Simulation summary

Crystal & Symmetry & System & Method & Calculated energy band gap [eV] & lab value \\
\hline
U2PN2 & P-3m1 & (10-11) surface, 11.6 Å film & LDA & 0.0 & - \\
Ti$_{3}$TaNb & C2/m & - & HSE06 & 0.0 & - \\
Bi$_{4}$STe$_{2}$Se$_{3}$ & Cm & - & r²SCANh & 1.2 & - \\
Al$_{2}$PAs & I$\bar{4}$2d & (110) face, 3.9 Å thick film & HSE06 & 2.9 & - \\
Nb$_{2}$W & I4/mmm & (001) face, 4.9 Å thick film & HSE06 & 0.0 & - \\
WPd4 & I4/m & - & r²SCAN+SOC & 0.0 & - \\
PdAl$_{4}$Si & I4$_{1}$/amd & - & HSE06 & 0.0 & - \\
BaH2TeO2F4 & Pmn21 & - & r²SCAN+D3(BJ)-ATM & 5.4 & optical gap 5.9 eV \\
BaYIn$_{2}$ & P4/mmm & (110) face, 8.3 Å thick film & HSE06 & 0.0 & - \\
Nb$_{3}$MoAl$_{2}$C$_{2}$ & P3m1 & - & HSE06 & 0.0 & - \\
Ti$_{2}$S$_{3}$Te & Pm & - & mBEEF & 0.0 & - \\
V$_{5}$Cr$_{3}$ & P4/mmm & (110) face, 10.2 Å thick film & r2SCAN & 0.0 & - \\
Ca$_{3}$HfZr$_{2}$N$_{6}$ & C2/m & (100) face, 14.1 Å thick film & r²SCAN+rVV10 & 0.9 & - \\
Hf$_{2}$Co$_{2}$Au & P4/mbm & (100) face, 6.9 Å thick film & HSE06 & 0.0 & - \\
Ca2Mg3Ag & P63/mmc & (10-10) surface, 5.3 Å film & LDA & 0.0 & - \\
TiTe & Pnma & (100) surface, 10.1 Å film & HSE06 & 0.0 & - \\
Mg2YAs2 & P-3m1 & (0001) surface, 13.7 Å film & HSEsol & 0.0 & - \\
W$_{8}$Mo & I4/mmm & (110) face, 6.7 Å thick film & HSE06 & 0.0 & - \\
NaAg$_{2}$Cl$_{3}$ & I4/mmm & (100) face, 7.8 Å thick film & HISS & 3.9 & - \\
SrPo & Fm-3m & - & HSE12s & 2.2 & - \\
Cs$_{2}$RbFeF$_{6}$ & Fm$\bar{3}$m & - & HISS & 6.5 & - \\
Hf$_{4}$Mn$_{2}$Ir$_{4}$NiPtAl$_{4}$ & I$\bar{4}$2m & - & HSE06 & 0.0 & - \\
MoSi$_{2}$ (molybdenum disilicide) & - & film with its surfaces parallel to the (001) planes, around 8 Å in thickness & WC & 0.0 & - \\
ZrSe$_{2}$ (zirconium diselenide) & R$\bar{3}$m & - & HSE06+D3 & 0.9 & ZrSe2 (1T, P-3m1): band gap 1.2 eV \\
LaSc$_{5}$Al$_{4}$ & P4/mmm & (101) face, 13.2 Å thick film & HSE06 & 0.0 & - \\
Zr$_{4}$NiCu & I422 & (100) face, 9.8 Å thick film & HSE06 & 0.0 & - \\
PtS$_{2}$ (platinum disulfide) & Pbca & 2D slab, 1 layer thick & sX-LDA & 2.6 & PtS2 (1T layered, P-3m1): band gap 1.03 eV (few layers, film, 3.8 nm, 77 K, STS) \\
NbVMoSi & Ama2 & - & HSE06 & 0.0 & - \\
AlGa$_{3}$Se$_{4}$TeS & Pm & - & M06-2X & 5.1 & - \\
TaNb2VN4 & P-6m2 & (11-20) surface, 5.8 Å film & HSE06 & 0.0 & - \\
In$_{4}$GaNAs$_{4}$ & I$\bar{4}$ & - & HSE03 & 0.2 & - \\
La$_{3}$Co$_{3}$Bi & P6$_{3}$/m & (0001) face, 10.6 Å thick film & HISS & 0.0 & - \\